{"compound": "Cd2AsCl", "space_group": "No. 156", "method": "RPBE", "remark": "doubtful: it relaxed to a cell whose proportions differ from the given one's by over 8%", "theoretical band gap [eV]": 0.0}
{"compound": "ordered InSe0.5S0.5", "space_group": "No. 187", "system": "ε_biax = +1% in the (0001) plane", "method": "DFT (LDA)", "theoretical band gap [eV]": 0.2}
{"compound": "AlN", "method": "DFT-PBEsol", "theoretical band gap [eV]": 4.1, "lab value": "band gap 6.3 eV (direct)"}
{"compound": "SrCaTiMnO6", "space_group": "No. 47", "method": "DFT-PBEsol", "remark": "doubtful: the gap is so narrow that the bands may be crossed or inverted", "theoretical band gap [eV]": 0.0}
{"compound": "ordered Ge0.5Si0.5O2", "space_group": "No. 4", "method": "GW (G0W0@PBE)", "theoretical band gap [eV]": 7.7}
{"compound": "Pb2ZrSnO6", "space_group": "No. 123", "method": "DFT-PBE", "theoretical band gap [eV]": 2.0}
{"compound": "LaYAl2O6", "space_group": "No. 123", "method": "GW (G0W0@PBE)", "theoretical band gap [eV]": 4.5}
{"compound": "ordered Ga1.5Al0.5O3", "space_group": "No. 146", "system": "under uniaxial strain of +3.6% in the [11-20] direction", "method": "DFT-PBEsol", "theoretical band gap [eV]": 3.0, "lab value": "Ga1.5Al0.5O3 (alloy, monoclinic beta, C2/m): band gap 5.15 eV (film, XPS energy loss onset)"}
{"compound": "ordered PbS0.2Te0.8", "space_group": "No. 139", "method": "DFT-HSE06", "theoretical band gap [eV]": 0.9}
{"compound": "CaZn2P2", "space_group": "No. 164", "system": "under biaxial strain of +1.5% in the (11-20) plane, other dimensions fixed", "method": "PBE+D3", "theoretical band gap [eV]": 0.8}
{"compound": "CdZnIn4O8", "space_group": "No. 216", "system": "20 GPa", "method": "PBEsol0", "theoretical band gap [eV]": 3.8}
{"compound": "SnGe2N4", "space_group": "No. 74", "method": "DFT-PBE", "theoretical band gap [eV]": 0.5}
{"compound": "ordered RuGe0.5Si0.5", "space_group": "No. 4", "system": "under biaxial strain of -3% in the (001) plane, other dimensions fixed", "method": "DFT-PBE", "remark": "doubtful: the gap is so narrow that the bands may be crossed or inverted", "theoretical band gap [eV]": 0.1, "lab value": "unstrained RuGe0.5Si0.5 (alloy, P213): band gap 0.2 eV (electrical transport)"}
{"compound": "Sn2GeTe3", "space_group": "P-3m1", "system": "+5.4% shear strain between [1-100] and [11-20]", "method": "vdW-DF-cx", "theoretical band gap [eV]": 0.0}
{"compound": "In2Ge2O7", "space_group": "Fd-3m", "system": "-0.5% biaxial strain in the (110) plane", "method": "PBEsol0", "theoretical band gap [eV]": 3.8, "lab value": "unstrained In2Ge2O7 (C2/m): band gap 4.43 eV"}
{"compound": "CoAgCu2", "space_group": "No. 65", "method": "LDA (VWN)", "theoretical band gap [eV]": 0.0}
{"compound": "GeBi3SbTe7", "space_group": "No. 156", "method": "HSE03", "remark": "doubtful: the step to a band edge, which was taken from another method's bands, may not hold here", "theoretical band gap [eV]": 0.5}
{"compound": "WMoO6", "system": "sheet, +2% biaxial strain in its plane", "method": "DFT-HSE06", "theoretical band gap [eV]": 1.1}
{"compound": "HfSi2N4", "space_group": "No. 6", "system": "10 GPa", "method": "GFN1-xTB (tight binding)", "theoretical band gap [eV]": 1.2}
{"compound": "B1 NaF", "method": "GW (G0W0@PBE)", "theoretical band gap [eV]": 11.1, "lab value": "band gap 11.5 eV"}
{"compound": "LuTiSeO6", "space_group": "No. 149", "system": "4 GPa", "method": "revPBE", "theoretical band gap [eV]": 0.0}
{"compound": "InGaSb2", "space_group": "Cm", "system": "Cm order", "method": "PBE+D3", "theoretical band gap [eV]": 0.0, "lab value": "Ga0.5In0.5Sb (alloy, F-43m): band gap 0.43 eV"}
{"compound": "K3SbTe4", "space_group": "R3c", "system": "-2.4% uniaxial strain along [11-20]", "method": "HSE06@PBE", "theoretical band gap [eV]": 1.0}
{"compound": "Ge3Si2", "space_group": "R-3m", "system": "+2.4% biaxial strain in the (0001) plane", "method": "HSEsol", "theoretical band gap [eV]": 0.7, "lab value": "Si0.4Ge0.6 (alloy, amorphous): optical gap 1.53 eV (film, hydrogenated (about 10 at.% H), E04 gap (absorption 10^4 cm-1), photothermal deflection spectroscopy)"}
{"compound": "K2RbBiCl6", "space_group": "Fm-3m", "system": "at 3 GPa", "method": "DFT-HSE06", "theoretical band gap [eV]": 4.6}
{"compound": "Zr3N4", "space_group": "No. 220", "method": "HSE06@PBE", "theoretical band gap [eV]": 2.7, "lab value": "Zr3N4 (phase not stated): band gap 2.2 eV (approximate value)"}
{"compound": "SrHfO3", "space_group": "No. 160", "method": "GW (G0W0@PBE)", "theoretical band gap [eV]": 5.5, "lab value": "SrHfO3 (cubic perovskite, Pm-3m): band gap 6.1 eV"}
{"compound": "ScGaO3", "space_group": "No. 194", "method": "rSCAN", "theoretical band gap [eV]": 3.2}
{"compound": "TaSnS4", "space_group": "No. 164", "method": "r2SCAN+D3(BJ)", "theoretical band gap [eV]": 0.0}
{"compound": "SnSi5", "space_group": "P3m1", "method": "DFT-PBE", "theoretical band gap [eV]": 0.2}
{"compound": "gamma-TaNO", "system": "+1.6% axial strain along [100] at fixed cross-section", "method": "DFT-PBEsol", "theoretical band gap [eV]": 2.2, "lab value": "unstrained TaNO (C2/m): band gap 2.03 eV (powder, optical)"}
{"compound": "ordered W0.5Mo0.5S3", "space_group": "No. 38", "method": "optB86b-vdW", "theoretical band gap [eV]": 0.0}